r²SCAN gives orthorhombic Ba5SrTi4O14 (Amm2) (at 1.5 GPa) a lattice parameter a of 5.628 Å, a unit-cell parameter b of 5.628 Å, a unit cell dimension c of 21.08 Å, a mass density of 5.916 g/cc, an average nearest-neighbor distance of 2.157 Å and a distance from barium to the closest atom in its first coordination shell of 2.662 Å.

PBEsol gives hexagonal PrPtPdGa (P6_3mc) a magnetization M of 0.5 μ_B/atom.

r²SCAN gives rhombohedral ScIn2Al2N5 (R3m) (R3m-ordered, unlike-pair fraction 20%) a lattice parameter a of 3.332 Å, a unit cell dimension c of 41.46 Å, a mass density of 4.980 g/cc and an average nearest-neighbor distance of 2.001 Å.

PBEsol predicts that GdNi2Ge2 (I4/mmm) has a ΔHf of -0.8 eV per atom.

r²SCAN predicts that ilmenite MgTiO3 (uniaxially strained by -4.5% along [0001], zero transverse strain) has a calculated band-gap energy of 4.0 eV. In the lab, unstrained MgTiO3 (geikielite, R-3) shows a band gap of 3.7 eV.

HSE06 predicts that tetragonal CaIn2Pb (P4/mmm) has an atomic volume of 27 A^3/atom.

MACE-MPA-0 (machine-learned potential) gives hexagonal In2SnC (P6_3/mmc) (remark: without LO-TO splitting) a highest optical phonon frequency at Γ of 310 1/cm.

r2SCAN+SOC predicts that orthorhombic PdNiPtSi2 (Pmc2_1) ((100) biaxial strain, ε∥ = +2.4%, ε⊥ = 0) has an average DOS within approximately ±0.2 eV of the Fermi level of 0.169 states/eV per atom.

PET-OMAD-S (machine-learned potential) predicts that orthorhombic Ca3LaSe4 (Cmmm) (-1.5% axial strain in the [010] direction) has a strain energy Es of 2.343 meV per atom and a uniaxial stress (tension positive) of -1.979 GPa.

PBEsol predicts that tetragonal K2Ba2SbBi (P4mm) has a ΔHf of -0.6 eV per atom.

TASK predicts that Y2ZnSnO6 (C2/m) (at 7.5 GPa) has a lowest photon energy hν with α ≥ 10 μm⁻¹ of 6.272 eV, an optical reflectance for 589 nm light of 9.781 %, a refractive index at 589 nm of 1.910, a k at 589 nm of 0.000, a refractive index at 193 nm of 2.471 and a k at 193 nm of 0.207.

PBEsol gives Ti3AlN2 (P63/mmc) a ΔHf of -1.5 eV per atom.

PET-MAD-S 1.6 (machine-learned potential) predicts that trigonal Ge4SiC (P3m1) ((0001)-plane biaxial strain: -2%) has an atomic volume of 18 A^3/atom.

HSE06 gives tetragonal Nb8Si (I4/mmm) an average DOS within approximately ±0.2 eV of the Fermi level of 0.762 states/eV per atom.

PET-OMat-S (machine-learned potential) gives a two-dimensional crystal of NbS2 (uniaxially strained in-plane by +2%, normal to a shortest lattice vector, remaining dimensions unchanged) (remark: without LO-TO splitting) a highest optical phonon frequency at Γ of 370 1/cm.

LDA predicts that tetragonal Hf2VSn (P4/mmm) has an average DOS within approximately ±0.2 eV of the Fermi level of 0.906 states/eV per atom and a mean Fermi speed of 2.828 10⁵ m/s.

PBEsol predicts that VCrMnGe (F-43m) (-2.4% uniaxial strain along [110]) (remark: doubtful) has an atomic volume of 12 A^3/atom.

HSE06 predicts that orthorhombic Mg4SSe2Te (C222) has a calculated minimum direct band gap of 3.266 eV.

HSE06 gives trigonal Ta3MoN2 (P3m1) ((0001)-plane biaxial strain: -1.5%) a calculated band-gap energy of 0.0 eV.

HSE06+D3(BJ) gives orthorhombic C8O4S2 (Pca2_1) (remark: doubtful: it includes the strain energy of another functional's geometry) a ΔHf of -0.1 eV per atom.

r²SCAN predicts that orthorhombic CsRbMgPb (Ama2) has a mass density of 3.993 g/cc, an average nearest-neighbor distance of 3.432 Å, a lattice parameter a of 6.878 Å, a unit-cell parameter b of 9.111 Å, a unit cell dimension c of 11.94 Å and an avg. NN distance at the Rb site (15 neighbors) of 4.350 Å.

PET-OMAD-S (machine-learned potential) predicts that Zr2N2Te (Immm) has a compression modulus of 108 GPa.

PBEsol+DMFT predicts that rhombohedral La2PdCuO6 (R-3) ((0001)-plane biaxial strain: +2%) has a largest long-lived d-shell local moment in the paramagnetic state of 0.818 μ_B and a max. instantaneous d moment of 1.120 μ_B.

PET-OMat-S (machine-learned potential) predicts that Ca2Pd4As3Sb (P-4m2) has a lowest zone-centre optic mode frequency (negative when imaginary) of 42.68 1/cm.

PBEsol gives tetragonal Ba2Au4InSi3 (P-4m2) a ΔHf of -0.5 eV per atom.

r2SCAN+D3(BJ)-ATM gives monoclinic Al4B2N4AsP (Cm) an atomic volume of 11 A^3/atom.

r2SCAN+D3(BJ) gives C5H5Br2N (Pca21) (at 6 GPa) a lattice parameter a of 14.29 Å, a unit-cell parameter b of 3.690 Å, a unit cell dimension c of 10.27 Å, a mass density of 2.931 g/cc, an average nearest-neighbor distance of 1.225 Å and a distance from nitrogen to the closest atom in its first coordination shell of 1.059 Å. Experimentally, C5H5Br2N (Pca21) has a = 14.256, b = 4.606, c = 10.758 Å (293 K, diffraction, on the paper's own axes).

HSE06+D3 predicts that WCl3Br (C2/m) (at 1.5 GPa) has a calculated minimum direct band gap of 1.315 eV.

SCAN+rVV10 gives GdAu6Si2 (P4/mmm) (remark: doubtful: it relaxed to a cell whose proportions differ from the given one's by over 8%) a ΔHf of -0.4 eV per atom.

MGGAC gives hexagonal FeN3O3Br (P6_3mc) (remark: doubtful) an electron effective mass of 8.06 m₀.

r²SCAN gives tetragonal PtInSi (P4/nmm) (-0.75% axial strain in the [110] direction) a strain averaged over the two transverse directions of 0.300 %.

HSE06 gives YHfNO2 (I212121) (at 5 GPa) an atomic volume of 13 A^3/atom.